With DFT-PBEsol, we obtain for VNbO4 in Cmmm (spins ferromagnetic) a theoretical band gap of 0.00 eV.

With mBJ, we obtain for Ga2InO6Sc in R3 (at 3 GPa) a theoretical band gap of 4.94 eV.

With revPBE, we obtain for La2LuO6Y in Pm a theoretical band gap of 3.60 eV.

Calculations on ordered Sn0.25Si0.75 in Cm (with the lattice vectors of GeSi3) with DFT-PBEsol yield a theoretical band gap of 0.00 eV.

With HSE06@PBE, we obtain for BiLiO3 in R-3c (with the lattice vectors of LiNbO3) a theoretical band gap of 2.29 eV. When unstrained BiLiO3 (Pccn) is measured, the optical gap is 1.63 eV (diffuse reflectance).

With revPBE, we obtain for ordered Sc0.5In0.5N in P4/mmm a theoretical band gap of 0.46 eV.

Calculations on IrNi in Cmmm with r2SCAN+rVV10 yield a theoretical band gap of 0.00 eV.

With SCAN, we obtain for ordered Ge0.5Si2.5N4 in I-4 ((001) in-plane biaxial strain of +0.8%) a theoretical band gap of 4.11 eV.

Calculations on a 2D sheet of CrGeTe3 with HSE03 yield a theoretical band gap of 0.68 eV.

With hybrid DFT (HSE06), we obtain for a 2D sheet of HfSe6TiZr (ε_biax = +0.75% in plane) a theoretical band gap of 0.85 eV.

With hybrid DFT (HSE06), we obtain for Pb3Se2Te in Immm a theoretical band gap of 0.88 eV.

Calculations on a 2D sheet of MoSnTe4 with HSE03 yield a theoretical band gap of 0.00 eV.

Calculations on HfSi2N4 in R3m (-2% biaxial strain in the (11-20) plane) with GLLB-SC yield a theoretical band gap of 4.32 eV.

With PW91, we obtain for O6PbSbTa in F-43m a theoretical band gap of 2.86 eV.

With HSE06@PBE, we obtain for Al8S3Se3Te2 in P3m1 a theoretical band gap of 1.04 eV.

With HSE06@PBE, we obtain for BBe2F2O3Rb in R32 (-1% uniaxial strain parallel to [0001]) a theoretical band gap of 7.96 eV. Measurements on unstrained BBe2F2O3Rb (R32) find an optical gap of 8.18 eV (UV absorption edge).